PET-OMAD-S (machine-learned potential) run on CuAu-ordered copper indium sulfide (No. 115), uniaxial strain ∥ [100]: +2% finished: lowest optical phonon at the zone centre (negative if imaginary) = 62.74 cm⁻¹
r2SCAN meta-GGA run on GaAlBAs₃ (No. 156), +1.6% (0001) biaxial strain finished: lowest optical phonon at the zone centre (negative if imaginary) = 65.43 cm⁻¹
GGA-PBEsol run on Sr2H2ClBr (P4mm), +6.75% shear strain between [110] and [001] finished: lowest optical phonon at the zone centre (negative if imaginary) = 88.28 cm⁻¹
GGA-PBEsol run on InAlP₂ (No. 160), fixed GaAlP₂ cell finished: lowest optical phonon at the zone centre (negative if imaginary) = 46.90 cm⁻¹, mean electronic relative permittivity = 9.129, long-wavelength refractive index (mean over directions) = 3.022, birefringence (extraordinary less ordinary index) = 0.045 [measured: InAlP2 (alloy, F-43m): refractive index = 2.9251 (film, at 1735.21 nm, spectroscopic ellipsometry at 1.735 µm)]